First-principles data

At the HSE06@PBE level, MgZn₂O₃ (magnesium zinc oxide) [P3m1] (-1% isotropic strain within the (0001) plane) shows a calculated min. direct gap of 3.100 eV. Measurements on MgZn2O3 (alloy, P63mc) find a band gap of 3.99 eV (film, optical transmission). At the PBE0 level, CdHg₂Te₃ (cadmium mercury telluride) [Imm2] shows a calculated min. direct gap of 0.979 eV. According to PBE, a sheet of ordered ReSe₁.₅Te₀.₅ has an E_form of -0.13 eV/atom. According to PBE, ordered In₀.₇₅Ga₀.₂₅P [P-43m] (under uniaxial strain of -3% in the [110] direction, other dimensions fixed) has a calculated energy band gap of 0.65 eV. Measurements on In0.75Ga0.25P (P63mc) find a band gap of 1.6 eV (nanostructure, 10 K, photoluminescence assigned to band-to-band emission). At the PBE level, D022 TaAl₃ (remark: without LO-TO splitting) shows a highest optical phonon frequency at Γ of 349 cm^-1. According to r2SCAN, WC [Fm-3m] has a DOS at EF of 0.571 states/eV per atom. According to GLLB-SC, ordered BaZr₀.₅Ti₀.₅O₃ [P4/mmm] has a calculated energy band gap of 4.39 eV. Experimentally, BaZr0.5Ti0.5O3 (alloy, Pm-3m) has a band gap of 3.3 eV (diffuse reflectance). According to HSEsol, a sheet of InS (on the lattice of InSe) has an electron affinity (EA) of 4.64 eV. According to PBEsol, Cs₆CoZnCl₁₀ (cesium cobalt zinc chloride) [I-42m] (ε_[110] = -0.8%, uniaxial) has an average transverse strain of 0.197 %. According to r2SCAN, TiTaC₂ (titanium tantalum carbide) [R-3m] has an electronic density of states near the Fermi level (within about 0.2 eV) of 0.279 states/eV per atom and a ⟨vF⟩ of 7.251 10⁵ m/s. At the PBEsol level, Pt₂ZnAg intermetallic [P4/mmm] (-3% isotropic strain within the (001) plane) shows an average volume per atom of 14.7 Å³/atom. According to PBEsol, cubic AgTaO₃ has an effective mass of electrons of 0.32 m0. At the PBEsol level, orthorhombic perovskite RbNbO₃ (ε_[001] = +2.4%, uniaxial) shows an ε(0) of 39.9. Experiment gives unstrained RbNbO3 (Amm2) a static permittivity of 76 (powder, 200 K, dielectric measurement). At the PBE+D3(BJ) level, ordered WS₁.₂₅Se₀.₇₅ [Pm] shows a unit cell dimension a of 5.536 angstrom, a b of 3.201 angstrom, a unit cell dimension c of 12.43 angstrom, a mass per unit volume of 8.541 g/cc, an average nearest-neighbor distance of 2.437 angstrom and a lattice angle β of the conventional cell of 90.48 °. At the LAK level, trigonal Mg₃As₂ (remark: doubtful: it includes the strain energy of another functional's geometry) shows an E_form of -0.62 eV/atom. Experimentally, Mg3As2 (phase not stated) has a formation enthalpy of -440 kJ/mol, or -0.91 eV/atom (298 K, Knudsen effusion mass spectrometry). According to PBE, CsTlF₃ (cesium thallium fluoride) [Pm-3m] has an electronic density of states near the Fermi level (within about 0.2 eV) of 0.197 states/eV per atom, an isotropic shear modulus μ (Hill approximation) of 15.66 GPa, a Young's modulus (Voigt–Reuss–Hill average) of 41.76 GPa, a single-crystal elastic constant C11 of 71.67 GPa, a single-crystal elastic constant C12 of 26.77 GPa and a single-crystal elastic constant C44 of 12.27 GPa. At the optB88-vdW level, MoRuSi (molybdenum ruthenium silicide) [F-43m] (in the MoCoSi lattice) shows a lowest zone-centre optic mode frequency (negative when imaginary) of 300.4 cm^-1. At the r2SCAN level, AlBN2 [P3m1] (-1.5% biaxial strain in the (0001) plane) shows an average volume per atom of 7.9 Å³/atom. At the PET-OMAD-S (machine-learned potential) level, ordered Hf₀.₅Zr₀.₅O₂ [Pmmn] (under uniaxial strain of +3% in the [010] direction, other dimensions fixed) shows a strain energy per atom of 10.85 meV per atom and a σ_uniaxial (tensile > 0) of 10.33 GPa. According to PBEsol, Al₃N₂P [P3m1] has an average volume per atom of 13.2 Å³/atom. According to PBE, ordered Hf₀.₅Zr₀.₅NiSi₂ [Pm] (-1.5% isotropic strain within the (001) plane) has an electronic density of states near the Fermi level (within about 0.2 eV) of 0.253 states/eV per atom. According to LDA, 4H-GaSe (remark: doubtful: it includes the strain energy of another functional's geometry) has an E_form of -0.55 eV/atom. In experiments on GaSe (phase not stated), the formation enthalpy is -0.835 eV/atom (298 K). At the RPBE level, ordered NiGe₀.₅Si₀.₅ [Pmc2₁] (under uniaxial strain of -3.6% in the [100] direction, other dimensions fixed) shows a DOS at EF of 0.302 states/eV per atom. According to SevenNet-l3i5 (machine-learned potential), MnB₂ (manganese boride) [P6/mmm] (+3% isotropic strain within the (0001) plane) has an average volume per atom of 7.5 Å³/atom. In the lab, unstrained MnB2 (P6/mmm) shows a volume of 7.93 Å³/atom (diffraction).